Task: estimate the DFT-PBEsol result for the V_{Zr}[0] defect in ordered Hf1.5Zr0.5CN [I4/mmm, No. 139] (simulation box of 32 atoms).
Answer: density of states within about 0.4 eV of the Fermi level 0.185 states/eV per atom

Task: estimate the DFT-PBEsol result for the Sn_{In} defect (site 4 of 4) in ordered InSb0.75As0.25 [P3m1, No. 156] (1/16 substitution).
Answer: density of states within about 0.4 eV of the Fermi level 0.112 states/eV per atom

Task: estimate the PBE+D3(BJ) result for the Bi_{S} defect (next to 1 Ta and 2 W) in ordered Ta0.5Nb0.5WS4 [Pmm2, No. 25] (Bi doping level: 6.25%).
Answer: density of states within about 0.4 eV of the Fermi level 0.384 states/eV per atom

Q: What does DFT-PBE give for Sb substituting for P in LiFeP [P4/nmm] (25% Sb)?
A: The density of states within about 0.4 eV of the Fermi level is 0.551 states/eV per atom.

Task: estimate the DFT-PBEsol result for CuCr2Se4 [Fd-3m].
Answer: density of states within about 0.4 eV of the Fermi level 0.313 states/eV per atom, spin polarisation near the Fermi level 66.75 % and largest spin moment on one atom 3.042 μB
In the lab, it shows an ordered moment of 2.3179 μB (spinel, for Cr, 298 K, B site).

Q: What does PW91 give for ordered Ta0.5Nb0.5Ga3 [C2/m, No. 12]?
A: The density of states within about 0.4 eV of the Fermi level is 0.225 states/eV per atom.

Task: estimate the DFT (LDA) result for Cd substituting for Au in Au2Bi [Fd-3m] (6.25% Cd).
Answer: density of states within about 0.4 eV of the Fermi level 0.266 states/eV per atom

Q: What does DFT-PBEsol give for Cu2ZnSnSTe3 [P1, No. 1]?
A: The density of states within about 0.4 eV of the Fermi level is 0.126 states/eV per atom.

Task: estimate the DFT-r2SCAN result for spinel Co3S4.
Answer: density of states within about 0.4 eV of the Fermi level 0.675 states/eV per atom

Q: What does DFT-PBE give for RuVF6Cl2 [Fm-3m, No. 225] (remark: doubtful: a missing or small moment may come from starting with too little spin, or none)?
A: The density of states within about 0.4 eV of the Fermi level is 1.338 states/eV per atom.

Q: What does revPBE give for alpha-Ta?
A: The density of states within about 0.4 eV of the Fermi level is 1.300 states/eV per atom.

Task: estimate the DFT-r2SCAN result for ZrTaS4 [P-3m1].
Answer: density of states within about 0.4 eV of the Fermi level 0.305 states/eV per atom

Q: What does DFT-PBE give for the S_{C} defect (site 2 of 2) in Hf2ZrC3 [Immm, No. 71] (1/15 substitution)?
A: The density of states within about 0.4 eV of the Fermi level is 0.161 states/eV per atom.

Task: estimate the DFT-PBEsol result for ilmenite CoTiO3.
Answer: density of states within about 0.4 eV of the Fermi level 0.500 states/eV per atom, spin polarisation near the Fermi level -96.52 % and largest spin moment on one atom 2.419 μB
When it is measured, the ordered moment is 3.08 μB (for Co, at 1.5 K, by neutron diffraction, on a powder).

Q: What does DFT-r2SCAN give for the V_{Si}[0] defect in Si-II (simulation box of 32 atoms)?
A: The density of states within about 0.4 eV of the Fermi level is 0.342 states/eV per atom.

Task: estimate the DFT-PBE result for CoWP [Pnma].
Answer: density of states within about 0.4 eV of the Fermi level 0.617 states/eV per atom

Task: estimate the DFT-PBEsol result for Pb substituting for Sb (next to 3 Co and 1 Ni) in Mn2CoNiSb2 [R3m] (1 in 8).
Answer: density of states within about 0.4 eV of the Fermi level 0.465 states/eV per atom, spin polarisation near the Fermi level 69.43 %, net spin moment of the cell 27.01 μB and largest spin moment on one atom 3.397 μB

Task: estimate the r²SCAN+SOC result for the He_{i}[0] defect in Sc4Ir7Si6 [Im-3m, No. 229] (simulation box of 34 atoms).
Answer: density of states within about 0.4 eV of the Fermi level 0.390 states/eV per atom

Task: estimate the DFT-PBE result for NiAs-type TiAs.
Answer: density of states within about 0.4 eV of the Fermi level 0.746 states/eV per atom

Task: estimate the DFT-PBEsol result for Au substituting for Ni in HfNi2Si2 [I4/mmm] (1 in 10).
Answer: density of states within about 0.4 eV of the Fermi level 0.485 states/eV per atom

Q: What does DFT-PBE give for the Au_{Ni} defect in CoNiAl2 [P4/mmm, No. 123] (Au doping level: 25%)?
A: The density of states within about 0.4 eV of the Fermi level is 0.463 states/eV per atom, the spin polarisation near the Fermi level is 1.92 %, the net spin moment of the cell is 2.59 μB and the largest spin moment on one atom is 0.640 μB.

Task: estimate the DFT-PBE result for a neutral Mg vacancy (site 1 of 2) in Mg2Hg [Pnma] (24-atom cell).
Answer: density of states within about 0.4 eV of the Fermi level 0.321 states/eV per atom

Q: What does DFT-r2SCAN give for the In_{Al} defect (site 1 of 4) in Mo3Al8 [C2/m, No. 12] (1/24 substitution)?
A: The density of states within about 0.4 eV of the Fermi level is 0.177 states/eV per atom.

Task: estimate the DFT-PBEsol result for the V_{Pt}[0] defect in ThPt2Si2 [Immm, No. 71] (25-atom supercell at -1.2% (100) epitaxial strain).
Answer: density of states within about 0.4 eV of the Fermi level 0.475 states/eV per atom